Calculated properties

Task: estimate the PET-OMat-S (machine-learned potential) result for Ge₂Bi₂Te₅ (Cm) ((100)-plane biaxial strain: -1%).
Answer: strain energy E_s 1.484 meV/atom and mean in-plane normal stress in the tension-positive convention -0.725 GPa

Task: estimate the HSE06@PBE result for Sr₂ZnMoO₆ (Fm3̄m) (P = 2.5 GPa).
Answer: theoretical E_g^dir 4.122 eV

Task: estimate the DFT-PBEsol result for V4CN3 (Cmmm).
Answer: formation energy from the elements -1.02 eV per atom

Q: What does rSCAN give for CsTlCl₃ (Fm3̄m)?
A: The mean atomic volume is 34.6 Å3/atom.

Task: estimate the DFT-PBEsol result for Cs₂AgSbCl₆ double perovskite (Fm3̄m) (+1.8% [110]/[001] shear strain).
Answer: ε(0) 12.8

Task: estimate the SCAN result for TaNbCN (P3m1) (P = 7.5 GPa).
Answer: density of electronic states g(E) within roughly 0.2 eV on either side of the Fermi level 0.372 states/eV per atom and mean Fermi velocity ⟨v_F⟩ 4.745 10⁵ m/s

Q: What does DFT-PBEsol give for Ba2Hf2N3F3 (P-4m2)?
A: The theoretical band-gap energy is 2.07 eV.

Q: What does GFN1-xTB (tight binding) give for ordered Sn₀.₂Si₀.₃Ge₀.₅ (R3m)?
A: The stiffness matrix element C44 is 25.62 GPa, the Poisson's ratio ν_H in the Hill approximation is 0.307, the empirically predicted hardness H_V is 4.560 GPa, the speed of sound (longitudinal, polycrystalline) is 4.874 km s⁻¹, the polycrystalline shear wave velocity is 2.571 km s⁻¹ and the Debye temperature from elastic wave velocities is 293.1 K.

Q: What does DFT-PBEsol give for Mo4AlSe8 (R3m)?
A: The maximum atom-resolved spin moment is 0.180 Bohr magnetons.

Task: estimate the DFT (LDA) result for corundum-type In2O3 (R-3c) (remark: doubtful: it includes the strain energy of another functional's geometry).
Answer: formation energy from the elements -1.80 eV per atom
In experiments on it, the formation enthalpy is -925.92 kJ/mol (α, 298 K).

Task: estimate the DFT-PBEsol result for CuGaO₂ (Cmc2₁).
Answer: mean atomic volume 11.3 Å3/atom
In experiments on CuGaO2 (R-3m), the volume is 11.32 Å³/atom (diffraction).

Task: estimate the MACE-MPA-0 (machine-learned potential) result for SnGe2Te3 (C2/m).
Answer: mean atomic volume 28.8 Å3/atom

Task: estimate the PBE+D3(BJ) result for ordered MoS₀.₂₅Se₁.₅Te₀.₂₅ (Pm) (uniaxially strained by +3% along [010]).
Answer: distance from sulfur to the furthest atom in its first coordination sphere 2.429 Å and average lateral strain -0.579 %

Q: What does HSEsol give for a sheet of TiSnS4 (+1.2% biaxial strain in its plane)?
A: The theoretical band-gap energy is 0.81 eV.

Task: estimate the HSE06@PBE result for ZnSO₄ (F4̄3m) (P = 1.5 GPa).
Answer: theoretical band-gap energy 6.63 eV

Task: estimate the DFT-r2SCAN result for ordered Ta₀.₅Nb₀.₅O₂ (Pmmm) (uniaxially strained by -2.4% along [010]).
Answer: unit cell dimension a 2.930 Å, lattice constant b 6.835 Å, c 6.985 Å, calculated density 8.019 g/cm³, average nearest-neighbor distance 1.996 Å and shortest bond length from Ta to its first coordination sphere 1.979 Å

Q: What does DFT-PBEsol give for YTaO₄ (P4̄m2)?
A: The formation energy from the elements is -3.17 eV per atom.
Experimentally, YTaO4 (M' monoclinic, P2/c) has a formation enthalpy of -2067 kJ/mol (powder, 298 K, oxide melt solution calorimetry with literature oxide enthalpies).

Task: estimate the DFT-PBEsol result for Sr₂TiSnO₆ (P4/mmm) (P = 9 GPa).
Answer: ΔV/V -4.637 %

Q: What does DFT-PBE give for rutile GeO₂ (uniaxial strain ∥ [001]: +2%, transverse dimensions constant)?
A: The theoretical E_g^dir is 0.567 eV.
When unstrained GeO2 (rutile, P42/mnm) is measured, the band gap is 4.68 eV (10 K, optical absorption).

Q: What does DFT (LDA) give for GaB₇N₈ (Imm2) (P = 1 GPa)?
A: The m_h* (harmonic average over directions) is 0.809 m_e.

Task: estimate the DFT-r2SCAN result for TaMg (Pm3̄m) (remark: doubtful).
Answer: mean Fermi velocity ⟨v_F⟩ 4.034 10⁵ m/s

Task: estimate the DFT-PBEsol result for CaC2-type LuC₂.
Answer: density of electronic states g(E) within roughly 0.2 eV on either side of the Fermi level 0.230 states/eV per atom and mean Fermi velocity ⟨v_F⟩ 10.27 10⁵ m/s

Q: What does DFT-r2SCAN give for 4H-SiC (uniaxially strained by +2% along [0001])?
A: The m_h* (harmonic average over directions) is 0.667 m_e, the strain energy E_s is 7.086 meV/atom and the uniaxial normal stress (compression negative) is 10.87 GPa.
When unstrained SiC (4H, P63mc) is measured, the hole mass is 1 m_e (density-of-states).

Q: What does DFT-PBEsol give for ZrAg (R-3m)?
A: The calculated density is 8.610 g/cm³, the average nearest-neighbor distance is 2.964 Å, the unit cell dimension a is 2.964 Å, the c is 15.14 Å and the shortest Ag nearest-neighbor distance is 2.964 Å.